First-principles data

PBE gives B2 IrAl [Pm3̄m] (at a pressure of 2.5 GPa) a volume of 14 Å³/atom.

PBEsol predicts that Al₂GaNP₂ [P3m1] has a volume of 17 Å³/atom.

PBE gives BaFeRhSi9 [C2/c] a volume of 17 Å³/atom.

PET-OMat-S (machine-learned potential) gives Ge3Si [P3m1] (-1.5% biaxial strain in the (0001) plane) a volume of 22 Å³/atom.

PBEsol predicts that MgNi₂O₄ [Fd3̄m] has a volume of 10 Å³/atom.

PBEsol gives CaZn₂NSb [Pmmm] (at a pressure of 4.5 GPa) a volume of 17 Å³/atom.

PBEsol gives MgGeZn₂O₄ [Pm] a volume of 13 Å³/atom.

r2SCAN gives TiNiZn₂ [Fm3̄m] a volume of 13 Å³/atom.

PET-OMat-S (machine-learned potential) gives RuMo₅N₆ [P3̄m1] a volume of 10 Å³/atom.

rigid-ion Morse (force field) predicts that BaSrZrSnO₆ [Pmmm] has a volume of 14 Å³/atom.

PBEsol gives CsPt2Te3 [R-3m] a volume of 32 Å³/atom.

PBE gives NaLiSn₄O₆ [P3̄m1] a volume of 16 Å³/atom.

In experiments on KBiO2 (C2/c) at ambient pressure, the volume is 18.92 Å³/atom (diffraction). PET-OMat-S (machine-learned potential) gives KBiO₂ [R3̄m] (at a pressure of 7.5 GPa) a volume of 16 Å³/atom.

rigid-ion Morse (force field) predicts that SnSi3O8 [Cmmm] (-1.2% uniaxial strain along [100]) has a volume of 9 Å³/atom.

rev-vdW-DF2 predicts that CdSnO₂ [P4mm] (at a pressure of 3 GPa) has a volume of 16 Å³/atom.

PBE+U predicts that Mn2Cr2Ta2O9 [C2/c] has a volume of 12 Å³/atom.

MACE-MPA-0 (machine-learned potential) predicts that Au2ZnSnS4 [I-42m] has a volume of 23 Å³/atom.

GFN1-xTB (tight binding) predicts that AlB₅N₆ [Amm2] (at a pressure of 1.5 GPa) has a volume of 10 Å³/atom.

PBEsol gives CuAl₅ [Pmmn] (at a pressure of 1.5 GPa) a volume of 15 Å³/atom.

PBE gives Sr₃HfTi₂O₉ [P4/mmm] a volume of 13 Å³/atom.

rev-vdW-DF2 predicts that 2H-tungsten telluride (biaxial ε_∥ = -1.5%, (0001) plane) has a volume of 25 Å³/atom.

MACE-MPA-0 (machine-learned potential) predicts that CoCuAl₂ [P4/mmm] (uniaxial strain ε = +1.5% along [001]) has a volume of 12 Å³/atom.

PBE gives RuNiSi₂ [P4/mmm] (at a pressure of 1.5 GPa) a volume of 12 Å³/atom.

Stillinger-Weber (force field) predicts that Hg₂Zn₂S₃Te [P3m1] has a volume of 24 Å³/atom.

PBE+D3 predicts that CuAsBr₄ [C2/m] (at a pressure of 0.5 GPa) has a volume of 26 Å³/atom.

When MnS (F-43m) at ambient pressure is measured, the volume is 21.95 Å³/atom (diffraction). PBEsol gives manganese(II) sulfide [P6₃/mmc] (at a pressure of 2 GPa) a volume of 12 Å³/atom.

MACE-MPA-0 (machine-learned potential) predicts that Fe₄Ni [Fmmm] (biaxial ε_∥ = -2%, (001) plane) has a volume of 12 Å³/atom.

PBE gives InGaCuO4 [R3m] (-0.75% uniaxial strain along [11-20]) a volume of 12 Å³/atom.

PBE+D3(BJ) gives ZnSnN2 [R3m] (+2.25% biaxial strain in the (11-20) plane) a volume of 14 Å³/atom.

PBE predicts that HfVOs4 [P63/mmc] has a volume of 16 Å³/atom.

In experiments on unstrained TaMn2 (P63/mmc), the volume is 13.26 Å³/atom (diffraction). CHGNet 0.3.0 (machine-learned potential) predicts that C14 TaMn₂ (biaxial ε_∥ = -0.8%, (0001) plane) has a volume of 13 Å³/atom.

PBE+rVV10L gives CdSnSb₂ [P3m1] (uniaxial strain ε = +2% along [0001]) a volume of 36 Å³/atom.